Ca23YPaW7O48 (P-1)
functional: r2SCANh
formation enthalpy: -3.11 eV/atom

W4B3 (C2/m)
functional: DFT-r2SCAN
volume: 11.5 Å³ per atom

TaNbO5 (Pmc21)
functional: DFT-HSE06
calculated electronic band gap: 3.18 eV

LiReO4 (P-1)
functional: DFT-r2SCAN
area-weighted mean surface energy from the Wulff construction: 0.13 J/m2
proportion of the equilibrium particle surface occupied by the dominant facet type: 34 %
equilibrium morphology flatness: 1.19
elongation of the equilibrium crystal habit: 1.63
sphericity of the equilibrium crystal shape: 0.81
formation energy ΔEf for a 5 nm crystallite: -1.971 eV/atom

Cu2NiAlS4 (Pc)
functional: DFT-HSE06
calculated electronic band gap: 0.13 eV

orthorhombic Mo2C(121) surface
functional: DFT-r2SCAN
surface energy γ: 2.81 J/m2

NiPt (Fd-3m)
functional: DFT-r2SCAN
formation enthalpy: -0.07 eV/atom
lab value: NiPt (P4/mmm): formation enthalpy = -0.096 eV/atom (298 K, calorimetry)

CuNbO3 (C2/m)
functional: r2SCAN+U
net magnetic moment μ: 0.00 μB per atom

Cs2SiTe3 (C2/m)
functional: DFT-PBEsol
net magnetic moment μ: 0.00 μB per atom

Nb4CoGa (P4/mcc)
functional: revTPSS
formation enthalpy: -0.24 eV/atom

Ga31BiAs8P24 (R3m)
functional: r2SCANh
calculated electronic band gap: 1.02 eV

1T-GeS2 (P-3m1)
functional: DFT-HSE06
calculated electronic band gap: 1.46 eV
lab value: GeS2 (amorphous): optical gap = 3.07 eV

Sr19O18(O2) (P4/n)
functional: DFT-r2SCAN
compression modulus: 78 GPa

NiIn6Hf(BO3)8 (R-3)
functional: DFT-r2SCAN
formation enthalpy: -2.37 eV/atom

Ba2NiIrO6 (P-6m2)
functional: r2SCAN+U
net magnetic moment μ: 0.00 μB per atom

BaSnF4 (P4/nmm)
functional: DFT-r2SCAN
shear modulus G: 17 GPa
Young's modulus E: 42 GPa

Hf2GeSi3(001) surface (Amm2)
functional: DFT-r2SCAN
surface energy γ: 1.51 J/m2

La2CrRuO6(11-1) surface (P21/c)
functional: DFT-r2SCAN
surface energy γ: 1.59 J/m2

K2Zn13Te14 (P-4m2)
functional: DFT-HSE06
calculated direct gap Eg^dir: 2.02 eV

EuCuSb (P63/mmc)
functional: r2SCAN+rVV10
compression modulus: 59 GPa

AgCuS (Cmcm)
functional: DFT-HSE06
calculated direct gap Eg^dir: 1.02 eV
calculated Eg^SOC: 1.03 eV
lab value: AgCuS (room-temperature orthorhombic (beta), Cmc21): band gap = 0.9 eV (optical diffuse reflectance)

Mo2O5 (C2/m)
functional: r2SCAN+U
calculated direct gap Eg^dir: 1.61 eV

AlSbO4 (I41md)
functional: DFT-HSE06
net magnetic moment μ: 0.00 μB per atom

TaO(PO4) (Pnma), (011) face
functional: DFT-r2SCAN
surface energy γ: 0.98 J/m2

Mg3AgB4 (P-6m2)
functional: DFT-r2SCAN
net magnetic moment μ: 0.00 μB per atom

Tl(SO4)F(110) surface (C2/c)
functional: HSE06, as a correction to r2SCAN+rVV10
remark: about 1.2 eV less on a face of like energy
HSE06 depth of the valence band maximum below the vacuum level: 10.42 eV
HSE06 electron affinity of the most stable surface: 6.81 eV

TlVO3 (P21/m)
functional: r2SCAN+rVV10
formation enthalpy: -2.11 eV/atom

ScRhZrRuTe2 (R3m)
functional: DFT-PBEsol
formation enthalpy: -0.91 eV/atom

LiCa7Fe8Te8O48 (P1)
functional: r2SCAN+U
remark: the magnetic order is undecided
net magnetic moment μ: 0.43 μB per atom

CsThCuPo3 (P21/m)
functional: DFT-HSE06
calculated electronic band gap: 1.18 eV

MgNiPt4Zn4 (P4/m)
functional: DFT-r2SCAN
shear modulus G: 69 GPa
Young's modulus E: 182 GPa

CaPb2Sb2 (R-3m)
functional: DFT-r2SCAN
formation enthalpy: -0.52 eV/atom